Sc3TlN (space group Pm-3m) / r²SCAN / V/N 17.6 Å³/atom
TcIr4PtBe4 (space group No. 123) / PBEsol / V/N 11.4 Å³/atom
TiO(C4O4) (space group No. 75) / r2SCAN+rVV10 / V/N 12.6 Å³/atom
TiGeO4 (space group No. 119) / r²SCAN / V/N 11.0 Å³/atom
rubidium germanium iodide (RbGeI3) (space group No. 221) / r2SCAN+rVV10 / V/N 40.0 Å³/atom; vs experimental value: volume 43.07 Å³/atom (diffraction)
AuGaP4 (space group C2221) / r²SCAN / V/N 20.3 Å³/atom
GaTeI (space group No. 31) / r2SCAN+rVV10 / V/N 34.8 Å³/atom
Y5As2O10(N3) (space group C2/m) / r2SCAN+rVV10 / V/N 13.2 Å³/atom
LiCa3C4 (space group No. 71) / r²SCAN / V/N 15.8 Å³/atom
molybdenum trioxide (MoO3) (space group No. 9) / r2SCAN+rVV10 / V/N 16.9 Å³/atom; vs experimental value: MoO3 (Pnma): volume 12.69 Å³/atom (diffraction)
BiSbTeS2 (space group No. 160) / r2SCAN+rVV10 / V/N 27.9 Å³/atom
CuGeSe2Br (space group No. 11) / r2SCAN+D4 / V/N 25.4 Å³/atom
copper antimony diselenide (CuSbSe2) (space group No. 62) / HSE06+D3 / V/N 21.9 Å³/atom
NaGaSi2N4 (space group No. 7) / r2SCAN+rVV10 / V/N 10.6 Å³/atom
BaSnS3 (space group No. 62) / HSE06+D3 / V/N 23.4 Å³/atom
KYHgTe3 (space group No. 63) / r2SCAN+rVV10 / V/N 33.5 Å³/atom